Computed values

| crystal | symmetry | experiment | theory | result |
|---|---|---|---|---|
| Al2Ba3Ge3 | Cmcm | - | DFT (r2SCAN) | R at λ = 450 nm 50 %; R at λ = 550 nm 48 %; R at λ = 633 nm 48 %; R at λ = 650 nm 47 % |
| Cd4Al6O12Te | I-43m | - | DFT (r2SCAN) | Vzz(O) -4.29 ×10²¹ V/m²; ηQ(O) 0.37; absolute value of eQV_zz/h at the oxygen nucleus 2.65 MHz; highest-frequency O NQR line 0.776 MHz; Vzz(Te) 0.00 ×10²¹ V/m² |
| Co | P6/mmm | Co (Fm-3m): volume 11.13 Å³/atom (diffraction) | DFT (r2SCAN) | mean atomic volume 11 A^3/atom |
| NiAu2ScO6 | C2/c | - | r2SCAN+U | elastic constant C11 227 GPa; elastic constant C12 79.3 GPa; elastic constant C13 111 GPa; elastic constant C22 308 GPa; elastic constant C23 58.9 GPa; elastic constant C33 164 GPa |